Simulation summary

Compound	Symmetry	Method	Remark	Result	experimental value
cubic barium hafnium zirconium oxide (Ba₂HfZrO₆)	Fm3̄m	DFT (PBEsol)	-	ε_∞ (isotropic average) 4.830; mean long-wavelength refractive index 2.198; optical birefringence (extraordinary minus ordinary) 0.000	-
SrMgO2	P3121	DFT (PBEsol)	-	ε_∞ (isotropic average) 3.409; mean long-wavelength refractive index 1.846; optical birefringence (extraordinary minus ordinary) 0.012	-
cubic gold tantalum sulfide (Au₃TaS₄)	P4̄3m	EV93	-	ε_∞ (isotropic average) 6.297; mean long-wavelength refractive index 2.509; optical birefringence (extraordinary minus ordinary) 0.000	-
Ca4PdN2	Cmcm	r²SCAN+D3(BJ)-ATM	doubtful	ε_∞ (isotropic average) 12.29; mean long-wavelength refractive index 3.506	-
monoclinic Ca₃Sn₂PbHg₃O₆Cl₆	Cm	DFT (PBEsol)	-	ε_∞ (isotropic average) 4.824; mean long-wavelength refractive index 2.196	-
Ta4Pt4Al3In	P-43m	DFT (PBEsol)	doubtful	ε_∞ (isotropic average) 22.41; mean long-wavelength refractive index 4.734	-
rhombohedral cesium rubidium scandium sulfide (Cs₃RbSc₄S₈)	R3m	DFT (PBEsol)	-	ε_∞ (isotropic average) 6.051; mean long-wavelength refractive index 2.460	-
BIBO (BiB₃O₆)	-	DFT (PBEsol)	-	ε_∞ (isotropic average) 3.496; mean long-wavelength refractive index 1.870	electronic permittivity = 2.9 (monoclinic, single crystal, along b, 300 K, polarized IR reflectivity), refractive index = 1.8111 (at 589 nm, middle principal value)
vacancy-ordered double perovskite Rb2SnBr6	Fm-3m	DFT (PBEsol)	doubtful	ε_∞ (isotropic average) 3.639; mean long-wavelength refractive index 1.908	-
hexagonal BaPb₂Br₃I₃	P6̄	DFT (PBEsol)	doubtful	ε_∞ (isotropic average) 6.820; mean long-wavelength refractive index 2.611	-
orthorhombic Li₂SiTeSe₂	Cmc2₁	DFT (PBEsol)	-	ε_∞ (isotropic average) 5.816; mean long-wavelength refractive index 2.412	-
rhombohedral CdInAsS	R3m	EV93	doubtful	ε_∞ (isotropic average) 8.396; mean long-wavelength refractive index 2.898	-
monoclinic Sn₃SiO₈	P2/m	DFT (r2SCAN)	-	ε_∞ (isotropic average) 3.943; mean long-wavelength refractive index 1.986	-
Ca3Bi3As2PSeS2	P1	DFT (PBEsol)	doubtful	ε_∞ (isotropic average) 13.99; mean long-wavelength refractive index 3.740	-
Cs3InBr4	I4/mmm	DFT (PBEsol)	-	ε_∞ (isotropic average) 3.286; mean long-wavelength refractive index 1.813	-
monoclinic calcium magnesium mercury oxide (CaMg₂Hg₃O₆)	C2/m	DFT (PBEsol)	-	ε_∞ (isotropic average) 4.915; mean long-wavelength refractive index 2.217	-